Computed values

Formula, Space group, Case, Functional, Remark, Result, lab value
STeW, R3m, -1.5% equibiaxial strain in (0001), optB88-vdW, -, energy relative to the unstrained structure 6.574 meV/atom; mean biaxial stress (tension positive) -3.211 GPa, -
As4B2In3Sb, R3m, -, PET-MAD-S 1.6 (machine-learned potential), -, "elastic stiffness coefficient c44 21.86 GPa; ν_VRH 0.333; empirically estimated Vickers hardness 3.620 GPa; speed of sound (longitudinal, polycrystalline) 4.119 km s⁻¹; vt (polycrystal) 2.061 km s⁻¹; Debye temperature from elastic constants 241.4 K", -
AlBN2, R3m, uniaxially strained by +1.6% along [0001], M11, -, theoretical minimum direct band gap 10.66 eV, -
Cs2OsO2F4, C2/m, -2.4% uniaxial strain along [001], DD-r2SCANH, -, theoretical band gap Eg 5.6 eV, -
Zr3C2 (zirconium carbide), P-3m1, -, r2SCAN+SOC, -, E_f -0.9 eV atom⁻¹, -
BaBiBS4, C2/m, -, GGA-PBEsol, -, volume 24 Å^3/atom, "volume = 24.76 Å³/atom (293 K, diffraction)"
TiHf2B6 (titanium hafnium boride), P6/mmm, -, PET-OMat-S (machine-learned potential), without LO-TO splitting, highest-frequency Γ mode without LO–TO splitting 854 cm-1, -
Rb3KI4 (rubidium potassium iodide), Cmmm, -, GGA-PBEsol, -, volume 47 Å^3/atom, -
ScNiMg, P-62m, -, r2SCAN+rVV10, -, E_f -0.2 eV atom⁻¹, -
intermetallic Pd4Cu, Fmmm, -, optB88-vdW, -, D(E) averaged from about 0.4 eV below to about 0.4 eV above EF 1.418 states/eV per atom, -
Ti7MnGe4 (titanium manganese germanide), C2/m, +0.8% equibiaxial strain in (001), DFT-LDA, -, D(E) averaged from about 0.4 eV below to about 0.4 eV above EF 0.739 states/eV per atom, -
intermetallic MnFeSn2, Fm-3m, -, PET-OMat-S (machine-learned potential), -, volume 15 Å^3/atom, -
AsCd2PSb2Si2, C2, -, HSE, -, theoretical band gap Eg 1.0 eV, -
AsBiOSr4, I4mm, -, HISS, -, theoretical band gap Eg 1.9 eV, -
Cd2P3SbSn2, C2, -, GGA-PBEsol, -, volume 27 Å^3/atom, -
zirconium(IV) sulfide, P6_3mc, -3% equibiaxial strain in (0001), DFT-LDA, -, volume 20 Å^3/atom, -
AlAs2Ga2N, Imm2, uniaxially strained by +1.5% along [100], r²SCAN, -, volume 18 Å^3/atom, -
InNdOSe2, P4/nmm, at p = 1.5 GPa, HSE, -, net magnetization 0.6 μB/atom, -
CaHgO2 (calcium mercury oxide), P6_3/mmc, -, HSE, -, theoretical minimum direct band gap 4.037 eV; directionally averaged hole effective mass (harmonic mean) 1.188 mₑ; shear modulus (VRH average) 20.33 GPa; Young's modulus (Voigt–Reuss–Hill average) 55.78 GPa; elastic stiffness coefficient c11 96.76 GPa; elastic stiffness coefficient c12 34.97 GPa, -
BKO4Ti, I-4, -, PET-OMat-S (machine-learned potential), doubtful: the cell is unstable against strain in DFT, shear modulus (VRH average) 23.81 GPa; Young's modulus (Voigt–Reuss–Hill average) 62.41 GPa; elastic stiffness coefficient c11 116.3 GPa; elastic stiffness coefficient c12 11.62 GPa; elastic stiffness coefficient c13 32.83 GPa; elastic stiffness coefficient c33 107.8 GPa, -
KAuSe, Cmcm, -, r²SCAN, -, theoretical minimum direct band gap 2.481 eV, -
Hf8Co2MgAg, I4/mmm, -, PBEsol+DMFT, -, largest lasting magnetic moment of any d shell in the paramagnetic regime 0.480 μB; largest equal-time local magnetic moment of any d shell 1.489 μB; quasiparticle mass enhancement 1/Z 1.399, -
AgCu3, Pmmm, -, WC, doubtful, mean Fermi velocity ⟨vF⟩ 9.327 10⁵ m/s, -
AgCd2GaS4, I-42m, -, r²SCAN, -, average electron effective mass 0.16 mₑ, -
HIOSr, P6_3mc, -, MACE-MPA-0 (machine-learned potential), -, volume 23 Å^3/atom, -
intermetallic ZrVRu2, P4/mmm, in the unit cell of ZrTaRu2, SCAN+rVV10, doubtful, net magnetization 0.2 μB/atom, -
Ge5SiSn2, Cm, +3% equibiaxial strain in (001), DFT-LDA, -, theoretical band gap Eg 0.0 eV, -
LaCuNiGe2 (lanthanum copper nickel germanide), I-4m2, -, PET-OMat-S (machine-learned potential), -, E_f -0.6 eV atom⁻¹, -
Al3BGaP5, R3m, -, r²SCAN, -, E_f -0.5 eV atom⁻¹, -
Ti2NiSi2, P4/mbm, -, PET-OMat-S (machine-learned potential), -, volume 14 Å^3/atom, -
intermetallic AgIn, P6_3/mmc, -, SCAN+rVV10, -, D(E) averaged from about 0.2 eV below to about 0.2 eV above EF 0.402 states/eV per atom; mean Fermi velocity ⟨vF⟩ 10.90 10⁵ m/s, -
Lu2InGe (lutetium indium germanide), Amm2, -, SevenNet-0 (machine-learned potential), without LO-TO splitting, highest-frequency Γ mode without LO–TO splitting 164 cm-1, -